Calculated properties

With r²SCAN, we obtain for Ti2TaC2 (space group Cm) a net moment of 0.00 μB per atom.

Calculations on FeNi (space group R-3m) with r²SCAN yield a net moment of 1.76 μB per atom. Experiment gives Fe0.5Ni0.5 (alloy, Fm-3m) a saturation moment per atom of 1.69 μB (experimental value quoted from Swartzendruber et al.).

Calculations on V2AlB6 (space group Cmmm) with PBE yield an energy of formation of -0.48 eV per atom.

Calculations on HP3-SiS2 with HSE06 yield a theoretical least direct gap of 4.33 eV.

With r²SCAN, we obtain for SrNiF4 (space group Cmc2_1) a net moment of 0.00 μB per atom.

With r²SCAN, we obtain for perovskite YGaO3 (space group Pnma) a bulk modulus of 200 GPa.

Calculations on Ag2BeS2 (space group Ibam) with r²SCANh yield an energy of formation of -0.50 eV per atom.

Calculations on CsSiCl3 (space group R3m) with r²SCAN yield a volume of 33.0 Å³ per atom.